Calculated properties

Formula; Space group; System; Theory; Result; observed
Zr₂Rh₄AlSb; R3̄m, no. 166; (0001) biaxial strain, ε = -2%; DFT-r2SCAN; "lattice constant a 4.396 Å; lattice constant c 23.36 Å; density 9.467 g/cm³; mean distance to the nearest neighbour 2.652 Å; shortest distance from Sb to its first shell of neighbours 2.853 Å; longest distance from Sb to its first shell of neighbours 3.232 Å"; -
Hf₂Ti₃N₅; I4/mmm, no. 139; +2.25% [100] uniaxial strain, lateral dimensions fixed; DFT-PBEsol; "density of states within about 0.2 eV of the Fermi level 0.382 states/eV per atom; energy relative to the unstrained cell 8.041 meV/atom; uniaxial stress, positive in tension 11.15 GPa"; -
AlBSb₂; C2/m, no. 12; -; rev-vdW-DF2; "lattice constant a 11.37 Å; lattice constant b 3.616 Å; lattice constant c 9.483 Å; density 5.286 g/cm³; mean distance to the nearest neighbour 2.204 Å; β of the conventional cell 115.0 °"; -
Ru₂Co₃Ni₃; P4̄m2, no. 115; -; DFT-PBE; magnetic moment 1.15 μB per atom; -
RuNiAl₂; P4/mmm, no. 123; -1.5% [100] uniaxial strain, lateral dimensions fixed; DFT-PBE; computed band gap 0.00 eV; -
Ge₁₃Si; R3m, no. 160; (101̄0) biaxial strain, ε = +1.5%; SevenNet-l3i5 (machine-learned potential); "energy relative to the unstrained cell 3.485 meV/atom; mean in-plane stress, positive in tension 1.551 GPa"; -
Sc₃AlN₄; Pmmm, no. 47; (100) biaxial strain, ε = +1.5%; DFT-r2SCAN; volume 11.0 Å³ per atom; -
Ga4PBi2Sb; I-42m; -; DFT-r2SCAN; volume 27.8 Å³ per atom; -
Ag₂SiO₃; Cmcm, no. 63; -; MACE-MPA-0 (machine-learned potential); formation energy -1.51 eV per atom; -
MnFePtCo; P4mm, no. 99; -; DFT-PBEsol; formation energy -0.08 eV per atom; -
AlB₅As₆; Amm2, no. 38; -; DFT-r2SCAN; computed band gap 0.56 eV; -
FeSiO₃; C2/c, no. 15; non-spin-polarized; DFT-PBEsol; volume 10.7 Å³ per atom; FeSiO3 (Pbca): volume 10.94 Å³/atom (diffraction)